{"compound": "orthorhombic MgWB4", "space_group": "Immm, orthorhombic", "method": "r2SCAN, from the optical spectrum", "intraband plasma frequency [eV]": 4.51}
{"compound": "cubic caesium hexafluorogermanate (Cs2GeF6)", "space_group": "Fm-3m, cubic", "method": "r²SCAN", "atomic volume [Å^3/atom]": 20.1, "experiment": "volume = 20.18 Å³/atom (diffraction)"}
{"compound": "trigonal BaGaSnH", "space_group": "P-3m1, trigonal", "method": "evGW0", "calculated energy band gap [eV]": 0.53}
{"compound": "monoclinic RbScAs2O7", "space_group": "P2_1/c, monoclinic", "method": "r²SCAN", "high-frequency dielectric constant ε∞": 2.85, "frequency of the softest optical mode at the Brillouin-zone center [1/cm]": -8, "ω_max(Γ) with LO–TO splitting [1/cm]": 1012}
{"compound": "tetragonal Li5Hg2Bi5", "space_group": "I4mm, tetragonal", "method": "r2SCAN+rVV10", "solar absorption efficiency of a flat surface [%]": 21, "plasmonic FOM (−Re ε/Im ε) at 633 nm": 2.67, "optical reflectivity at a wavelength of 633 nm [%]": 71, "visible light transmittance of a film 10 nm thick [%]": 47, "difference in %R between polarizations (λ = 633 nm) [points]": 60}
{"compound": "rhombohedral Pb4B5P5O24", "space_group": "R3, rhombohedral", "method": "a learned potential, harmonic, on a structure that the potential relaxed and DFT didn't", "wavenumber of the lowest-lying q = 0 optical phonon computed with an ML potential (negative for an unstable mode) [1/cm]": 30, "highest zone-centre mode wavenumber from an ML force field neglecting LO/TO splitting [1/cm]": 1335, "lowest phonon frequency at cell-doubling wavevectors from a machine-learning potential (negative if imaginary) [1/cm]": 30, "MLIP minimum phonon frequency ω_min (negative if imaginary, otherwise 0) [1/cm]": 0, "MLIP maximum phonon frequency [1/cm]": 1336, "average phonon frequency from a machine-learning interatomic potential [1/cm]": 553}
{"compound": "trigonal ZrSeS", "space_group": "P-3m1, trigonal", "method": "r2SCAN+rVV10", "calculated energy band gap [eV]": 0.54, "experiment": "band gap = 1.46 eV (single crystal, n-type, approximate)"}
{"compound": "TcIr7", "space_group": "Fm-3m", "method": "r²SCAN", "volumetric mass density [g/cm^3]": 21.14, "E_compound − E_competing phases [meV atom⁻¹]": 38, "cohesive energy of the solid [eV/atom]": 7.09, "DOS at EF [per eV per atom]": 0.91}
{"compound": "hexagonal TlLaSe2", "space_group": "P6_3/mmc, hexagonal", "method": "r2SCAN+rVV10, averaged at 300 K", "average effective mass of holes [mₑ]": 0.39}
{"compound": "trigonal Na8Ga26N25", "space_group": "P3m1, trigonal", "system": "wavelength: 633, thickness: 10", "method": "r2SCAN, for the best-conducting or the mean polarisation", "first plasmon energy Ep (best-conducting or mean polarisation) [eV]": 1.93}
{"compound": "monoclinic Li2Tl2SiO4", "space_group": "C2, monoclinic", "system": "gap: G0W0, wavelength: 589, thickness: 500", "method": "r2SCAN with independent particles and G0W0's gap, at 589 nm", "real part of the refractive index at 589 nm (provided the direct gap exceeds the photon energy)": 1.97, "optical birefringence at λ = 589 nm (provided ħω is below the direct bandgap)": 0.099}
{"compound": "LaBi(BO3)2", "space_group": "P1", "method": "at 0 K, r2SCAN", "largest component of the clamped Pockels tensor [pm/V]": 8.12, "maximum clamped electro-optic figure of merit n³r [pm/V]": 61.5, "maximum clamped n³r/ε (ε along the applied field) [pm/V]": 3.49}